DFT results

At the PBEsol level, Pb2AlTaO6 [P4/mmm, no. 123] (remark: without LO-TO splitting) shows a top zone-centre optical mode of 736 cm⁻¹. At the PBEsol level, ordered Ga0.5In0.5N [R-3m, no. 166] (at the lattice parameters of GaScN2) shows a computed Eg of 0.77 eV. Experimentally, Ga0.5In0.5N (alloy, wurtzite, P63mc) has a band gap of 1.75 eV (film, 295 K, optical absorption). According to PBEsol, MgZn2Se3 [Imm2] (+4.5% uniaxial strain along [001]) has a conduction-band effective mass of 0.12 m₀. According to PBE+D3(BJ), ordered WSe0.5Te1.5 [P3m1, no. 156] (-2.4% biaxial (0001) strain at constant perpendicular cell length) has a computed minimum direct band gap of 1.021 eV. At the PET-OMat-S (machine-learned potential) level, Cd2Hg2S3Se [P3m1, no. 156] (remark: without LO-TO splitting) shows a top zone-centre optical mode of 271 cm⁻¹. At the r2SCAN+rVV10 level, Ag3Hg [Pm-3m] shows a bulk modulus B0 of 103 GPa. At the PBEsol level, a sheet of magnesium iodide shows a unit-cell edge length a of 4.128 Å, a ⟨dNN⟩ of 2.909 Å and a thickness between the outermost atoms of 3.336 Å. According to PBE, ZrPdSi2 [Pmc21] (on the lattice of TiPdSi2) has a density of electronic states g(E) within roughly 0.2 eV on either side of the Fermi level of 0.346 states/eV per atom. At the HSE06 level, a sheet of ordered Hf0.5Zr0.5Se2 shows a conduction band minimum below the vacuum level of 4.91 eV. At the rev-vdW-DF2 level, Ge2InGaTe5 [P3m1, no. 156] ((0001)-plane biaxial strain: +2.25%) shows a strain energy of 5.755 meV/atom and an average in-plane stress (tensile positive) of 1.408 GPa. According to r2SCAN, Ni3Zn3Ge2 [Pm, no. 6] has a computed Eg of 0.00 eV. According to PET-MAD-S 1.6 (machine-learned potential), Zr3CN [R-3, no. 148] (-1.6% strain applied along the [0001] axis) has an atomic volume of 14.8 A^3/atom. According to MACE-MPA-0 (machine-learned potential), CuIn2Sn2 [C2/c] (remark: without LO-TO splitting) has a top zone-centre optical mode of 145 cm⁻¹. At the r2SCAN level, Ruddlesden-Popper Sr2ZrO4 ((001)-plane biaxial strain: +2.4%) shows a (001) out-of-plane strain of -1.421 %. At the LDA level, ScGe2SbSe5 [P3m1] shows a conduction-band effective mass of 0.60 m₀. At the r2SCAN+SOC level, SrZnOsO4 [I4mm] (at 3 GPa) shows a density of electronic states g(E) within roughly 0.2 eV on either side of the Fermi level of 0.394 states/eV per atom. According to r2SCAN, Rb2PtF6 [P-3m1] (+1.5% shear strain between [11-20] and [1-100]) has a static k value of 5.5. According to PET-MAD-S 1.6 (machine-learned potential), Zr5CN4 [R-3m, no. 166] has a Voigt–Reuss–Hill shear modulus of 142.3 GPa, a Young's modulus (Voigt–Reuss–Hill average) of 349.3 GPa, an elastic constant C11 of 395.8 GPa, an elastic constant C12 of 111.5 GPa, an elastic constant C13 of 136.4 GPa and an elastic constant C33 of 362.8 GPa. At the MS2 level, lanthanum yttrium oxide [P3m1, no. 156] shows a computed Eg of 4.32 eV. At the PBEsol level, rock-salt YBi [Fm-3m] shows an atomic volume of 30.3 A^3/atom. At the r2SCAN level, KO3Br [R3m, no. 160] ([0001]–[11-20] shear strain: +3%) shows a conduction-band effective mass of 0.71 m₀. According to MACE-MPA-0+D3(BJ) (machine-learned potential), HfSSe [P3m1, no. 156] (-3.6% biaxial (0001) strain at constant perpendicular cell length) has a strain energy of 30.97 meV/atom and an average in-plane stress (tensile positive) of -6.578 GPa. According to LDA, FeCoGa2 [P21, no. 4] has a magnetic moment per atom of 0.53 μB/atom. At the CHGNet 0.3.0+D3(BJ) (machine-learned potential) level, LaBiAl2O6 [R32, no. 155] ((0001)-plane biaxial strain: +1.5%) shows a strain energy of 5.335 meV/atom and an average in-plane stress (tensile positive) of 5.232 GPa.